First-principles data

- ZrPtS₃Se in Pm: rev-vdW-DF2 GH 23.01 GPa, aggregate Young's modulus Y (VRH) 57.61 GPa, Poisson's ratio (Hill) 0.252
- ordered Mg₀.₂₅Cd₀.₂₅Zn₀.₅Se in I4̄2m: LDA calculated bandgap 1.15 eV
- Sn₇S₂SeTe₄ in R3m: r2SCAN (remark: doubtful: the gap is so narrow that the bands may be inverted) hole effective mass mh* harmonically averaged over directions 0.957 m_e
- KO in Cmce, +1.5% uniaxial strain along [100]: LDA mean atomic volume 17.4 A^3/atom [lab value: unstrained KO (Cmce): volume = 19.10 Å³/atom (diffraction)]
- Ba₃ScSn₂O₉ in P3̄m1: PBEsol mean atomic volume 14.2 A^3/atom
- BaCa₅O₆ in C2/m, +1.5% biaxial strain in the (001) plane: HSE06 mean atomic volume 15.4 A^3/atom
- Hf₂RuPdP₂ in Ama2: WC (remark: doubtful: it includes the strain energy of another functional's geometry) E_form -0.80 eV per atom
- Pb4Ge7C5 in Pm, on the lattice of Sn4Ge7C5: vdW-DF-C09 density of states within about 0.4 eV of the Fermi energy 0.265 states/eV per atom
- Ruddlesden-Popper Ba₂ZrO₄ in I4/mmm: r2SCAN mean atomic volume 16.9 A^3/atom [lab value: volume = 17.16 Å³/atom (diffraction)]
- delafossite YCuO2 in R-3m, +3% biaxial strain in the (0001) plane, other dimensions held: PET-OMAD-S+D3(BJ) (machine-learned potential) strain energy Es 20.38 meV per atom, ⟨σ∥⟩ (tension positive) 6.889 GPa
- CuVO₃ in Im3̄, +0.8% biaxial strain in the (111) plane: MACE-MPA-0 (machine-learned potential) (remark: doubtful: the cells may differ in a second way, such as a distortion that only some of them made, so their differences needn't come from the stated change) strain energy Es -1.502 meV per atom, ⟨σ∥⟩ (tension positive) 0.631 GPa
- Pb₃CdTe₄ in R3̄m, +2.4% biaxial strain in the (0001) plane: GFN1-xTB (tight binding) mean atomic volume 30.2 A^3/atom
- ramsdellite TiO2 in Pnma, +1% biaxial strain in the (100) plane: HSE06 calculated lowest direct bandgap 4.233 eV, strain energy Es 1.721 meV per atom, ⟨σ∥⟩ (tension positive) 2.405 GPa [lab value: unstrained TiO2 (anatase, I41/amd): smallest direct gap = 3.5 eV]
- FeAsO4 in I41/a, at 6 GPa: PBEsol magnetic moment 0.83 μ_B/atom
- bismuth dioxide in I4₁/amd: PET-OMat-S (machine-learned potential) bulk elastic modulus 110 GPa
- Ni₃In₂ in P3̄m1: PET-OMat-S (machine-learned potential) GH 22.07 GPa, aggregate Young's modulus Y (VRH) 62.05 GPa, elastic stiffness coefficient c11 150.5 GPa, elastic stiffness coefficient c12 109.8 GPa, elastic stiffness coefficient c13 77.54 GPa, elastic stiffness coefficient c33 159.7 GPa